DFT results

crystal  space group  case  functional  remark  result  experimental value
RbLi2O3  Imm2  -  PBEsol  doubtful  electron effective mass 0.86 electron masses  -
AsGaIn4P4  I-4m2, No. 119  pressurized to 1 GPa  r2SCAN  -  lowest optical phonon at the zone centre (negative if imaginary) 48.48 cm⁻¹  -
calcium palladium silver phosphide Ca2PdAgP2  P-6m2, No. 187  -  MACE-MPA-0 (machine-learned potential)  -  volume 20.6 Å³ per atom  -
ZnSe  P3m1  +3% biaxial strain in the (0001) plane  r2SCAN  -  static dielectric constant 10.0  unstrained ZnSe (zincblende, F-43m): static permittivity 9.2
chalcopyrite As2MgSn  -  -  PET-OMAD-S (machine-learned potential)  -  bulk modulus 49 GPa  -
HISeTi  R3m, No. 160  -  LDA  -  lowest optical phonon at the zone centre (negative if imaginary) 113.0 cm⁻¹  -
AsBIn2N2  P3m1, No. 156  -  PBEsol  -  volume 15.3 Å³ per atom  -
hafnium tantalum germanide HfTaGe4  C2/m, No. 12  -  r2SCAN+SOC  -  density of states within about 0.2 eV of the Fermi level 0.408 states/eV per atom  -
yttrium gallium aluminum nitride YGaAl2N4  Pmm2, No. 25  -  LDA  -  computed band gap 1.78 eV  -
copper zirconium antimonide CuZr2Sb3  P-4m2, No. 115  -  PBEsol  -  computed band gap 0.00 eV  -
intermetallic ScNbRh4  F-43m, No. 216  -  HSE06  -  bulk modulus 226 GPa  -
BaCu2GeS4  P3121, No. 152  pressurized to 2 GPa  r2SCAN  -  computed smallest direct gap 1.591 eV  BaCu2GeS4 (P3121) at ambient pressure: band gap 2.47 eV (powder)
Hf8CN  Fm-3m  -  OFR2  -  volume 18.2 Å³ per atom  -
MoPtGe  P21/m  -  PET-OMat-S (machine-learned potential)  -  formation energy -0.20 eV per atom  -
magnesium beryllium lead phosphide MgBePb2P4  I-4, No. 82  -  MS1  doubtful  electron effective mass 0.23 electron masses  -
Br2ClCs2IPb  I4mm, No. 107  -  TASK  -  hole mass (harmonic mean over directions) 0.408 m_e  -
intermetallic Y2Zr4Pt5Rh  I4/mmm, No. 139  -  PBEsol  -  computed band gap 0.00 eV  -
Na3Li5S4  Pm  -  r2SCAN+D3(BJ)-ATM  doubtful  hole mass (harmonic mean over directions) 1.165 m_e  -
titanium tantalum cobalt silicide TiTaCo2Si2  Amm2, No. 38  -  PBEsol  -  volume 12.8 Å³ per atom  -
GeLa4O18SiTi4  Cm, No. 8  -  HISS  -  computed band gap 5.16 eV  -
potassium metagallate  I-42d, No. 122  -  PET-OMAD-S (machine-learned potential)  -  lowest optical phonon at the zone centre (negative if imaginary) 92.20 cm⁻¹  -
indium copper antimonide InCuSb  F-43m, No. 216  lattice fixed to that of AgCuSb  HSE06  -  computed band gap 0.00 eV  -
Hf2N2O  I4/mmm, No. 139  -  MS1  -  volume 17.1 Å³ per atom  -
barium triselenide  C2/m, No. 12  -  PBEsol  without LO-TO splitting  highest zone-center phonon 170 cm⁻¹  -